crystal & symmetry & case & theory & remark & mean atomic volume [A^3/atom] & experiment \\
\hline
hexagonal Ti₂Ge & P6̄2m & - & vdW-DF2 & - & 17.3 & - \\
Rb2CrF5 & P4/mmm & +4.5% biaxial strain in the (001) plane & HSE03 & - & 21.0 & unstrained Rb2CrF5 (Pnma): volume = 16.11 Å³/atom (diffraction) \\
monoclinic SnZnCa & C2/m & - & DFT (r2SCAN) & - & 24.0 & SnZnCa (P63mc): volume = 23.86 Å³/atom (diffraction) \\
tetragonal Cr₅W₃ & P4/mmm & - & PET-OMat-S (machine-learned potential) & - & 13.4 & - \\
Ga2Al3P3Sb2 & Imm2 & - & PET-OMAD-S (machine-learned potential) & - & 23.4 & - \\
tetragonal TiSrN₂ & I4̄2d & - & r²SCAN+D3(BJ)-ATM & - & 15.4 & - \\
orthorhombic Ag₃AuLa₂ & Pmm2 & - & MACE-MPA-0 (machine-learned potential) & - & 25.0 & - \\
CaC2-type strontium carbide & - & +2.4% biaxial strain in the (110) plane & vdW-DF-cx & - & 19.6 & unstrained SrC2 (I4/mmm): volume = 19.09 Å³/atom (diffraction) \\
orthorhombic GaCuSSe & I2₁2₁2₁ & - & DFT-PBEsol & - & 19.8 & - \\
TiSiO4 & C2221 & - & SevenNet-0+D3(BJ) (machine-learned potential) & - & 20.7 & - \\
TaVPt6 & Cmmm & - & DFT-PBEsol & - & 14.9 & - \\
monoclinic Ca₂SeS₂ & C2/m & - & DFT (LDA) & - & 22.3 & - \\
TiPtCu & P4/nmm & - & HSE12s & - & 14.6 & - \\
cubic RhAsSe & P2₁3 & at 10 GPa & DFT (LDA) & - & 16.1 & - \\
orthorhombic Ga₃In₂P₂As₃ & Imm2 & - & DFT (LDA) & - & 23.2 & - \\
Sb2Te3 & P-3m1 & - & rev-vdW-DF2 & - & 33.7 & Sb2Te3 (R-3m): volume = 31.24 Å³/atom (diffraction) \\
tetragonal Ca₃Sr₂Rb & P4/mmm & - & PET-MAD-S 1.6 (machine-learned potential) & - & 52.8 & - \\
fluorite ceria & - & +2.4% uniaxial strain along [110] & DFT-PBEsol & - & 13.2 & unstrained CeO2 (Fm-3m): volume = 13.19 Å³/atom (295 K, diffraction) \\
tetragonal K₂H₂S & I4/mmm & - & hybrid DFT (HSE06) & - & 20.8 & - \\
monoclinic NbCaSbO₆ & Cm & - & DFT-PBEsol & - & 13.8 & - \\
HfW2TiSi4 & Pm & - & MACE-MPA-0 (machine-learned potential) & doubtful: it relaxed to a cell whose proportions differ from the given one's by over 8% & 15.0 & - \\
tetragonal Co₂NbSi₂ & I4/mmm & - & rMS-RPBEl & - & 12.6 & - \\
cubic nickel mononitride & F4̄3m & - & DFT-PBEsol & - & 9.7 & - \\
tetragonal InZnY₁₀ & I4/mmm & - & HISS & - & 31.6 & - \\
tetragonal GaInAg₂Se₄ & I4̄2m & - & SevenNet-l3i5 (machine-learned potential) & - & 27.4 & - \\
tetragonal CuCdAu₂Sc₂ & I4/mmm & - & PET-MAD-S 1.6 (machine-learned potential) & - & 18.2 & - \\
orthorhombic NiNb₅ & Cmmm & at 5 GPa & PET-MAD-S 1.6 (machine-learned potential) & - & 16.3 & NiNb5 (Fd-3m) at ambient pressure: volume = 16.44 Å³/atom (diffraction) \\
orthorhombic Sc₂RbCl₇ & Cmmm & -1.5% biaxial strain in the (001) plane & r²SCAN+D3(BJ) & - & 25.4 & - \\
orthorhombic AgRhMo & Imm2 & - & PET-OMat-S (machine-learned potential) & - & 15.5 & - \\
orthorhombic SiGe & Fmmm & at 1 GPa & DFT-PBEsol & - & 22.2 & - \\
hexagonal zinc telluride & P6₃/mmc & - & DFT-PBEsol & - & 22.8 & ZnTe (F-43m): volume = 28.08 Å³/atom (diffraction) \\
orthorhombic CuLi₄NCl₂ & Immm & - & DFT-PBEsol & - & 15.3 & - \\